Simulation summary

Within r²SCAN, BaRhPt2Ga4 (R-3m) is found to have a modulus of rigidity of 35.9 GPa, an E of 95.0 GPa, a negative ratio of transverse to axial strain of 0.32, a mass per unit volume of 9.84 g cm⁻³, a B of 85.4 GPa and a universal anisotropy index A^U of 2.5.
VW3(PO4)6 (P1) was studied in r²SCAN+U, where its modulus of rigidity equals 39.8 GPa, its E equals 97.8 GPa, its negative ratio of transverse to axial strain equals 0.23, its mass per unit volume equals 4.17 g cm⁻³, its B equals 59.7 GPa and its universal anisotropy index A^U equals 1.5.
Within r²SCAN+rVV10, LiCSO3F3 (P21/c) is found to have a modulus of rigidity of 7.5 GPa, an E of 19.7 GPa, a negative ratio of transverse to axial strain of 0.31, a mass per unit volume of 2.24 g cm⁻³, a B of 17.2 GPa and a universal anisotropy index A^U of 0.66.
Within r²SCAN, ScPtZn4 (P6/mmm) is found to have a modulus of rigidity of 51.5 GPa, an E of 135 GPa, a negative ratio of transverse to axial strain of 0.31, a mass per unit volume of 9.14 g cm⁻³, a B of 118 GPa and a universal anisotropy index A^U of 0.14.
Nb3Mo2Pd (P4/mmm) was studied in r²SCAN, where its modulus of rigidity equals 59.4 GPa, its E equals 163 GPa, its negative ratio of transverse to axial strain equals 0.37, its mass per unit volume equals 9.55 g cm⁻³, its B equals 209 GPa and its universal anisotropy index A^U equals 0.86.
Within r²SCAN, Na2O (Fm-3m) is found to have a modulus of rigidity of 34.7 GPa, an E of 85.4 GPa, a negative ratio of transverse to axial strain of 0.23, a mass per unit volume of 2.48 g cm⁻³, a B of 52.6 GPa and a universal anisotropy index A^U of 0.25. Experimentally, Na2O (Fm-3m) has a density of 2.395 g/cm³ and a bulk modulus of 55.6 GPa (synchrotron powder X-ray diffraction in a diamond anvil cell).
Within r²SCAN, Na2PtC2 (P-3m1) is found to have a modulus of rigidity of 25.7 GPa, an E of 66.8 GPa, a negative ratio of transverse to axial strain of 0.30, a mass per unit volume of 4.87 g cm⁻³, a B of 35.7 GPa and a universal anisotropy index A^U of 18.
Ti2Ni2GeSb (I-42d) was studied in r²SCAN, where its modulus of rigidity equals 79.9 GPa, its E equals 203 GPa, its negative ratio of transverse to axial strain equals 0.27, its mass per unit volume equals 7.05 g cm⁻³, its B equals 148 GPa and its universal anisotropy index A^U equals 0.02.